Formula; Symmetry; Case; Functional; Result; lab value
InGaAlP3; P3m1; -; B3LYP; computed smallest valence-to-conduction band gap at the same k-point 2.356 eV; -
SrYCo₄C₄; F222, orthorhombic; biaxially strained by -3% in the (001) plane; PBE; mean density of states in a window of roughly ±0.2 eV centred on EF 0.710 states/eV per atom; -
LiAs; P4/mmm, tetragonal; -; r2SCAN; volume per atom 16.2 Å3/atom; LiAs (P21/c): volume = 18.01 Å³/atom (diffraction)
CsMnP; P4/nmm, tetragonal; alternating spin-up and spin-down (100) planes; PBEsol; "density ρ 3.863 g/cm^3; average nearest-neighbour interatomic distance 2.696 Å"; -